Simulation summary

Crystal & Space group & System & Method & Remark & Result & measured \\
\hline
AuBi2 (111) surface & Fm-3m, No. 225 & 12.3 Å film & GGA-PBE & - & surface energy 0.4 J/m² & - \\
TaNb3 & Fm-3m, No. 225 & substitutional vanadium on the Ta site, 1 in 8 & PET-MAD-S 1.6 (machine-learned potential) & - & substitution energy 0.1 eV & - \\
GaAl & Aem2 & - & LDA & - & energy of formation 0.1 eV per atom & - \\
SnO & Pmn21 & sheet, 3 layers & LDA & - & electron affinity 3.5 eV & SnO (P4/nmm): electron affinity = 3.8 eV (printed film about 4 nm thick, UPS) \\
In4GaP5 (11-20) surface & R3m, No. 160 & 4.1 Å film & GGA-PBEsol & - & electron affinity 3.7 eV & - \\
θ-Al2Cu & I4/mcm & neutral Cu vacancy, 24-atom cell, Al-rich & GGA-PBEsol & - & defect formation energy 0.6 eV & - \\
Bi2Sb2Te5Se & Cm, No. 8 & - & LDA & - & mean electron mass 0.12 electron masses & - \\
LiNiCdIn & F-43m, No. 216 & - & PW91 & doubtful: it includes the strain energy of another functional's geometry & energy of formation -0.2 eV per atom & - \\
YScN2 (110) surface & P4/mmm, No. 123 & 9.5 Å film & WC & - & ionization potential 3.0 eV & - \\
NaCl-type YS & - & V_Y^0, 32-atom cell, Y-rich & GGA-PBE & - & defect formation energy 1.1 eV & - \\
Ga2AsSb (11-20) surface & P3m1, No. 156 & 8.3 Å film & LDA & doubtful: it includes the strain energy of another functional's geometry & surface energy 0.6 J/m² & - \\
Hf3NbO8 & I-42m & neutral O vacancy (10-fold site), 24-atom cell, from the pure elements & r²SCAN & doubtful: it includes the strain energy of another functional's geometry & defect formation energy 6.2 eV & - \\
SnSi3CGe3 (010) surface & Cm, No. 8 & 9.6 Å film & PET-MAD-S 1.6 (machine-learned potential) & - & surface energy 1.2 J/m² & - \\
MgPt2Al & - & (001) slab, about 10 Å thick (on the ordered crystal's own axes), with Cd for the outermost Mg & optB88-vdW & - & work function 4.4 eV & - \\
rock-salt AlAs (110) surface & Fm-3m, No. 225 & 13.0 Å film & GGA-PBEsol & - & density of states at the Fermi level 0.273 states/eV per atom & - \\
NiAl & R-3m, No. 166 & H_i^0, under +1.6% of biaxial strain in the (0001) plane ({111} on the underlying cubic axes), 32-atom cell & GGA-PBE & - & density of states within about 0.4 eV of the Fermi level 0.466 states/eV per atom & - \\
ScInN2 & Pmmn, No. 59 & - & LDA & - & mean electron mass 0.66 electron masses & - \\
ScInO3 & Pna2_1, No. 33 & - & r²SCAN & - & volume 12 Å³ per atom & - \\
Sr2Hf2Pb2Bi & Cc, No. 9 & - & PW91 & doubtful: it includes the strain energy of another functional's geometry & energy of formation -0.3 eV per atom & - \\
K6Si2O7 & P2_1/c, No. 14 & - & PBE+D3(BJ) & doubtful: it includes the strain energy of another functional's geometry & energy of formation -2.3 eV per atom & - \\
AgW3 & Fm-3m, No. 225 & - & vdW-DF-cx & - & density of states within about 0.4 eV of the Fermi level 1.002 states/eV per atom; highest zone-centre vibration of the computed cell 174.9 cm⁻¹ & - \\
In3Ga5Se8 & Cm, No. 8 & nanosheet, 2 layers & PBE0@PBE & - & calculated smallest direct gap 2.600 eV & - \\
Hf2TiC3 (001) surface & Immm, No. 71 & 9.6 Å film & GGA-PBEsol & - & work function 3.4 eV & - \\
LiSr2CoN2 & P42/mnm & - & GGA-PBE & - & lattice constant a 5.398 Å; lattice constant c 7.376 Å & a = 5.424, c = 7.307 Å (single crystal, 293 K, single-crystal X-ray diffraction) \\